Computed values

crystal & space group & case & theory & result & experiment \\
\hline
BaSrCuH5 & Ama2 & - & r2SCAN+rVV10 & density 4.09 g/cm³; energy above competing phases -2 meV/atom; cohesive energy 3.03 eV/atom & - \\
GeW9O30 & P-1 & - & r2SCAN+U & energy of formation -2.05 eV per atom & - \\
(20-1) Ga5SbAs4 surface & P21 & - & r2SCAN+rVV10 & surface energy 0.70 J/m² & - \\
HgAl2S4 & P-42c & - & r2SCAN+rVV10 & energy of formation -0.97 eV per atom & - \\
Zr2CdO & P63/mmc & - & r²SCAN & density 7.43 g/cm³; energy above competing phases 170 meV/atom; cohesive energy 5.18 eV/atom; states at Fermi level 0.43 per eV per atom & - \\
RbAuO & I4/mmm & - & r²SCAN & hole self-trapping energy 0.25 eV; depth of the self-trapped hole's level 0.65 eV & - \\
Pt4Al & P4/m & - & GGA-PBEsol & net moment 0.00 μB per atom & - \\
Ta6In3C4 & R3m & - & r²SCAN & volume 14.9 Å³ per atom & - \\
Sr10Ca2Al14O32Te & I-4 & - & r²SCAN & shear modulus 53 GPa; Young's modulus 133 GPa & - \\
V2W3O14 & R-3m & - & r²SCAN & electronic permittivity by r2SCAN 6.10 & - \\
Sr3AgAsTe2 & P63/mmc & - & r2SCAN+rVV10 & density 5.31 g/cm³; energy above competing phases 10 meV/atom; cohesive energy 3.99 eV/atom & - \\
AgAu2TaTe4 & P-42c & - & r2SCAN+rVV10 & bulk modulus 29 GPa & - \\
zinc orthosilicate phase II & - & - & r²SCAN & energy of formation -2.24 eV per atom & Zn2SiO4 (R-3): formation enthalpy -1636.7 kJ/mol (298 K) \\
(10-1) LiPbB5O10 surface & P21/c & - & r²SCAN & surface energy 0.86 J/m² & - \\
tetragonal beta-bismuth sesquioxide & - & - & HSE & calculated band gap 2.66 eV & optical gap 2.27 eV (from a Tauc plot for an indirect gap, at an unstated temperature, by diffuse reflectance, on a powder) \\
GaSbO4 & P21212 & - & r2SCAN+rVV10 & bulk modulus 216 GPa & - \\
(110) Pa3Pt surface & Pnma & - & r²SCAN & surface energy 1.38 J/m² & - \\
In3GaO6 & Ia-3 & - & HSE & calculated least direct gap 2.87 eV; density 6.94 g/cm³; energy above competing phases 45 meV/atom & - \\
Ti24Ta2O53 & C2 & - & r2SCAN+U & energy of formation -3.26 eV per atom & - \\
OsInGa2 & P42nm & - & r2SCAN+rVV10 & volume 19.4 Å³ per atom & - \\
Fe3InN & Pm-3m & - & r²SCAN & largest atomic moment 2.30 μB; magnetisation 0.00 T; size of the spin polarisation at Fermi level 0.00 %; lead of parallel spins over the best other order -16 meV per magnetic atom & - \\
Sr3AgAsO6 & R-3c & (10-10) surface & r²SCAN & surface energy 1.03 J/m² & - \\
Cs2HfSb2 & Ibam & - & r2SCAN+rVV10 & density 4.98 g/cm³; energy above competing phases 2 meV/atom; cohesive energy 3.40 eV/atom & - \\
La3N4H3 & I4mm & - & r²SCAN & volume 14.7 Å³ per atom & - \\
ScNiAl & P-62m & (11-20) surface, no spin & r²SCAN & surface energy 1.75 J/m² & - \\
AcVO4 & I41/a & Si on V's site & derived from HSE06, and from the study of a defect (r2SCAN, against HSE06's band edges, with one trapped carrier's self-interaction removed) & distance of the dopant's acceptor level from the nearer band edge 1.50 eV & - \\
MgNiMn2O6 & R-3 & - & r2SCAN+U & volume 9.6 Å³ per atom & - \\
Na9Ir8O24 & P-1 & - & r²SCAN & volume 12.3 Å³ per atom & - \\
Zr2MoO6 & P-1 & no spin & r²SCAN & volume 12.3 Å³ per atom & - \\
TlMg5Cd3Se9 & P1 & - & HSEsol & calculated band gap with spin-orbit coupling 0.84 eV; density 4.64 g/cm³; energy above competing phases 56 meV/atom & - \\
BaGe2 & P4332 & - & r²SCAN & calculated band gap 0.36 eV & BaGe2 (orthorhombic, Pnma): band gap 1.0 eV \\
Rb2TeS & R3m & - & r2SCAN+rVV10 & density 3.51 g/cm³; energy above competing phases 93 meV/atom; cohesive energy 2.80 eV/atom & - \\